Simulation summary

* Eu3(BO3)2 [R-3m, rhombohedral]: DFT (r2SCAN) volume 13.7 Å^3/atom; vs experiment: Eu3(BO3)2 (R-3c): volume = 13.54 Å³/atom (diffraction)